At the r²SCAN level, rhombohedral La2AsTe (#166) (+1% equibiaxial strain in (11-20)) shows a lowest zone-center optical phonon frequency (negative if imaginary) of 93.07 cm-1. According to PBEsol+D3(BJ), zinc-blende HgSe (F-43m) (-0.5% uniaxial strain along [111]) has an average volume per atom of 28.1 Å^3/atom. Experimentally, unstrained HgSe (F-43m) has a volume of 28.15 Å³/atom (diffraction).